Computed values

Formula  Symmetry  Case  experiment  Functional  Theoretical VBM–CBM gap [eV]
GaAl$_4$NP$_4$  Imm2  -  -  TASK  1.36
tetragonal SnSrO$_3$  -  at 6 GPa  SnSrO3 (perovskite, Pnma) at ambient pressure: optical gap 4.06 eV  r2SCAN0  5.21
SnMg$_7$O$_8$  R$\bar{3}$m  -  -  GGA-PBEsol  0.47
Co$_6$Pt$_5$Mn  Cmmm  -  -  PBEsol+DMFT  0.00
CuTiF6  Immm  on the lattice of CuZrF6  -  PBEsol+DMFT  3.98
tetragonal Ru-Pt-Co-Al compound RuPtCoAl₃  P4mm, #99  (001) biaxial strain, ε = -3%  -  GGA-PBEsol  0.00
PoSe$_2$  R$\bar{3}$m  +3% uniaxial strain along [1-100]  -  M06-2X  2.84
Ga$_6$InSb$_5$As$_2$  R3m  +3% biaxial strain in the (0001) plane  -  SOGGA  0.00
Co$_3$FeSc$_2$  R$\bar{3}$m  -  -  GGA-PBEsol  0.00
TaNb2Ni2Al7  Cm  -3% uniaxial strain along [010]  -  HSE  0.00
FeMn$_5$  Cmmm  -  -  HSE12s  0.00
ordered In₀.₅Ga₀.₂₅Al₀.₂₅Se  I-4, #82  constrained to the In₂GaAlS₄ lattice  -  B1WC  1.70
Zn$_3$MgCsAs$_3$  Pmm2  -  -  HSE  1.02
Ti$_4$K$_2$O$_9$  C2/m  at 4 GPa  Ti4K2O9 (C2/m) at ambient pressure: band gap 3.54 eV (optical absorption edge)  r²SCAN  3.61
GaIn$_2$La$_3$  P$\bar{3}$m1  +1.6% biaxial strain in the (11-20) plane  -  HSE  0.00
CsNa2As  R3m  -  -  r²SCAN  0.27